[MACE-MPA-0 (machine-learned potential)] SnO (Pmn21) (remark: doubtful: it includes the strain energy of another functional's geometry): energy per atom referenced to the Cmc21 structure = -43.16 meV per atom
[PBE] W2N (P-31m), +2% biaxial strain in (0001), no Poisson relaxation: E_strained − E_unstrained = 19.95 meV per atom, average of the two in-plane principal stresses (tension taken as positive) = 12.50 GPa
[PBEsol] FeS (R-3m): ρ = 5.579 g/cc, average distance from each atom to its closest neighbor = 2.380 Å, unit-cell parameter a = 3.111 Å, c-axis lattice parameter = 9.369 Å, average distance from the Fe site to its 6 nearest neighbors = 2.380 Å; vs measured: FeS (α, hexagonal, P-62c): density 4.74 g/cm³ (298 K)
[PBE] CeYAl4 (F-43m): calculated VBM–CBM gap = 0.00 eV
[GFN1-xTB (tight binding)] Mo2S3Se (P2/m) (remark: doubtful: it relaxed to a cell whose proportions differ from the given one's by over 8%): calculated VBM–CBM gap = 1.05 eV; vs measured: Mo2S3Se (alloy, P63/mmc): optical gap 1.79 eV (1 layer, photoluminescence)
[PBE] Mg3CdZn2O6 (Cm), -1% (001) biaxial strain: electron effective mass m* = 0.26 m_0
[PET-OMat-S (machine-learned potential)] Au2In2Bi (P3m1): frequency of the lowest Γ-point optical mode (negative values denote imaginary frequencies) = 15.09 cm^-1
[PBEsol] Si3As4 (I-43d) (remark: doubtful): DOS within ~0.4 eV of E_F = 0.289 states/eV per atom